Computed values

Q: What does revPBE+D3 give for zircon-type ScPO4?
A: The highest zone-center phonon frequency with LO-TO splitting is 1171 cm⁻¹.

Q: What does HSE06+D3 give for C15 LaRh2 (#227)?
A: The net spin moment is 0.00 μB/atom.

Task: estimate the PBE+D3 result for eulytine (Bi4Si3O12).
Answer: volume 14.5 Å³ per atom
When Bi4Si3O12 (I-43d) is measured, the volume is 14.32 Å³/atom (diffraction).

Task: estimate the GGA-PBE result for Ba2GdInTe5 (Cmc21).
Answer: formation energy -1.33 eV atom⁻¹

Q: What does r²SCAN give for eta-AuSn4 (#68)?
A: The unit-cell edge length a is 6.548 Å, the length of lattice vector b is 11.929 Å and the c-axis length is 6.543 Å.
In experiments on it, a = 6.547, b = 11.757, c = 6.496 Å (X-ray diffraction, on the paper's own axes).

Task: estimate the r2SCAN+D4 result for cubic Laves phase ScCo2.
Answer: volume 13.5 Å³ per atom
Measurements on ScCo2 (Fd-3m) find a volume of 13.63 Å³/atom (diffraction).

Task: estimate the revTPSS result for rock-salt PbS (remark: without LO-TO splitting).
Answer: maximum zone-center phonon frequency (no LO-TO splitting) 74 cm⁻¹
Measurements on it find a highest zone-centre phonon of 65.04 cm⁻¹ (300 K, zone-centre TO phonon).

Task: estimate the r²SCAN result for hexagonal K2Si4O9 (#176).
Answer: formation energy -2.86 eV atom⁻¹
Experimentally, K2Si4O9 (triclinic, P-1) has a formation enthalpy of -4315.8 kJ/mol (298 K).

Task: estimate the vdW-DF3-opt2 result for K2NiF4-type Sr2TiO4.
Answer: volume 13.5 Å³ per atom
In experiments on it, the volume is 13.58 Å³/atom (diffraction).

Task: estimate the vdW-DF-cx result for NiSO4·H2O (C2/c).
Answer: unit-cell edge length a 6.719 Å, length of lattice vector b 7.684 Å, c-axis length 7.372 Å and unit-cell angle β 117.07 deg
Experiment gives it a = 6.829, b = 7.605, c = 7.463 Å (monoclinic kieserite type (alpha), single crystal, 293 K, C2/c setting, single-crystal XRD, on the paper's own axes).

Q: What does optB86b-vdW give for chalcopyrite CuAlS2 (I-42d)?
A: The bulk modulus is 85 GPa.
In the lab, it shows a bulk modulus of 99 GPa (300 K, X-ray diffraction under pressure).

Q: What does vdW-DF-cx give for monoclinic WO2 (#14)?
A: The formation energy is -2.03 eV atom⁻¹.
Experimentally, it has a formation enthalpy of -2.037 eV/atom (298 K, Kubaschewski thermochemical tables).

Task: estimate the vdW-DF2 result for EuF2 (Fm-3m).
Answer: volume 17.6 Å³ per atom
In the lab, it shows a volume of 16.23 Å³/atom (diffraction).

Task: estimate the MS2 result for orthorhombic Mo2BC (#63).
Answer: formation energy -0.19 eV atom⁻¹

Task: estimate the SCAN result for hexagonal SmPd2Al3 (#191).
Answer: unit-cell edge length a 5.414 Å and c-axis length 4.144 Å
When it is measured, a = 5.413, c = 4.2 Å (diffraction).

Task: estimate the HSE06+D3 result for monoclinic Hg3Se2Br2 (#12).
Answer: formation energy -0.44 eV atom⁻¹